Calculated properties

At the PET-OMat-S+D3(BJ) (machine-learned potential) level, MoSTe (space group No. 160) (uniaxial [1-100] strain of +2%) shows a strain energy Es of 4.050 meV per atom and a uniaxial stress σ (positive in tension) of 3.308 GPa.
At the DFT-PBEsol level, SbAlP2 (space group No. 8) shows a theoretical smallest valence-to-conduction band gap at the same k-point of 0.627 eV.
At the DFT-PBEsol level, Na3As-type Na3Sb (-1.2% equibiaxial strain in (11-20)) shows a V/N of 28.2 Å³ per atom. Measurements on unstrained Na3Sb (P63/mmc) find a volume of 29.48 Å³/atom (diffraction).
At the PET-OMat-S (machine-learned potential) level, Cs2KLiCl4 (space group No. 99) shows a V/N of 36.5 Å³ per atom.